Simulation summary

Ba1 Pb5 [P6/mmm]
functional: r2SCAN+rVV10
calculated density: 10.00 g/cc
signed distance to the hull of all other phases (positive above): 7 meV atom⁻¹
cohesive energy (E<sub>coh</sub>): 3.28 eV per atom
total density of states (TDOS) at E<sub>F</sub>: 0.43 per eV per atom

Ba2 F1 Lu1 O3 [Pnma]
functional: an optimally tuned hybrid (PBE-based, with a spin-orbit correction)
computed lowest direct band gap minus fundamental band gap from the optimally tuned hybrid: 0.00 eV

WMn2FeP4 [Cc]
functional: r²SCAN
net spin moment: 0.50 μ_B/atom

Heusler ScNi2Sn [Fm-3m]
functional: the RPA on formation and cohesion (on PBEsol's orbitals)
remark: from white Sn
RPA-calculated E<sub>form</sub>: -0.58 eV per atom

Cs1 Pt1 Sb1 [P-6m2]
functional: r²SCAN
average volume per atom: 34.9 Å^3/atom

Co1 Na2 O3 [Cmc2<sub>1</sub>]
functional: r²SCAN
net spin moment: 0.00 μ_B/atom

F4 O2 Sr1 Ti2 [I4/mmm]
functional: PBEsol+Gutzwiller
quasiparticle mass renormalisation m*/m<sub>DFT</sub> within the Gutzwiller approximation (GA): 1.11
electronic specific heat coefficient per formula unit (Gutzwiller approximation): 9.4 mJ/(mol K²)
single-axis root-mean-square local moment of the most magnetic atom in the Gutzwiller approximation: 1.28 μ_B

Ag1 Au1 [I4<sub>1</sub>/amd]
functional: r²SCAN
ΔE<sub>f</sub>: -0.08 eV per atom
observed: Ag0.5Au0.5 (alloy, Fm-3m): formation enthalpy -0.95 kcal/mol (solid solution)

B1 F6 I1 S2 [P1]
functional: r2SCAN+D3
ΔE<sub>f</sub>: -1.83 eV per atom

Co1 F5 Mg1 Na1 [Cm]
functional: GGA-PBE
net spin moment: 0.00 μ_B/atom

LuCr3Se6 [C2/m]
functional: r2SCAN+rVV10
calculated density: 6.07 g/cc
signed distance to the hull of all other phases (positive above): 1 meV atom⁻¹
cohesive energy (E<sub>coh</sub>): 4.35 eV per atom

O4 V3 [P-1]
functional: r2SCAN+U
calculated density: 4.92 g/cc
signed distance to the hull of all other phases (positive above): 22 meV atom⁻¹
total density of states (TDOS) at E<sub>F</sub>: 0.05 per eV per atom

WC-type MoN [P-6m2]
functional: GGA-PBE
calculated density: 8.97 g/cc
signed distance to the hull of all other phases (positive above): 99 meV atom⁻¹
cohesive energy (E<sub>coh</sub>): 6.10 eV per atom
total density of states (TDOS) at E<sub>F</sub>: 0.55 per eV per atom
observed: MoN (hexagonal): density 9.18 g/cm³ (theoretical (full) density)

Al2 Ge1 O5 [C2/c]
functional: r²SCAN
bulk modulus: 236 GPa

Eu1 Hf1 O3 [R-3c]
functional: r²SCAN
ΔE<sub>f</sub>: -3.61 eV per atom

Ba2 O6 Sb1 Tl1 [R-3]
functional: r²SCAN
ΔE<sub>f</sub>: -2.11 eV per atom

B2 La1 O6 Sc1 [C2]
functional: r²SCAN
average volume per atom: 11.7 Å^3/atom

Ba3P4O13 [P-1]
functional: GGA-PBE
net spin moment: 0.00 μ_B/atom

Cs2 Se4 Te1 [Cmcm]
functional: r2SCAN+rVV10
net spin moment: 0.00 μ_B/atom

Al3 Cs2 F12 Na1 [R-3m]
functional: r²SCAN
ΔE<sub>f</sub>: -3.67 eV per atom

La1 Y3 [Pm-3m], spin-paired calculation
functional: r²SCAN
shear modulus of elasticity: 14 GPa
elastic modulus (E): 37 GPa

Y4MgS7 [Cm]
functional: r²SCAN
net spin moment: 0.00 μ_B/atom

Co4 Si7 Ta4 [I4/mmm]
functional: r²SCAN
calculated density: 10.04 g/cc
signed distance to the hull of all other phases (positive above): -4 meV atom⁻¹
cohesive energy (E<sub>coh</sub>): 6.14 eV per atom
total density of states (TDOS) at E<sub>F</sub>: 0.48 per eV per atom

dolomite-type MgCd(CO3)2 [R-3]
functional: HSE
average volume per atom: 10.4 Å^3/atom
observed: volume 10.30 Å³/atom (diffraction)

Hf7 O20 Sn3 [Pc]
functional: r2SCANh
ΔE<sub>f</sub>: -3.21 eV per atom

rhombohedral Pb<sub>3</sub>(PO<sub>4</sub>)<sub>2</sub>
functional: GGA-PBE
calculated density: 7.28 g/cc
signed distance to the hull of all other phases (positive above): 36 meV atom⁻¹
cohesive energy (E<sub>coh</sub>): 4.99 eV per atom
observed: Pb3(PO4)2 (low-temperature monoclinic, C2/c): density 7.38 g/cm³ (single crystal, directly measured density)

LaPdBi [P63/mmc]
functional: r2SCAN+rVV10
average volume per atom: 26.3 Å^3/atom

H2 O3 Ti1 [Cm]
functional: r2SCAN+rVV10
net spin moment: 0.00 μ_B/atom

half-Heusler VRuSb
functional: r2SCAN+rVV10
shear modulus of elasticity: 55 GPa
elastic modulus (E): 149 GPa

Co1 O4 Te1 [I4<sub>1</sub>md]
functional: r2SCAN+U+rVV10
average volume per atom: 11.1 Å^3/atom

O4 Sb1 Yb1 [P2/c]
functional: r²SCAN
average volume per atom: 12.5 Å^3/atom

LiHSO4 [P1]
functional: r2SCAN+rVV10
average volume per atom: 10.8 Å^3/atom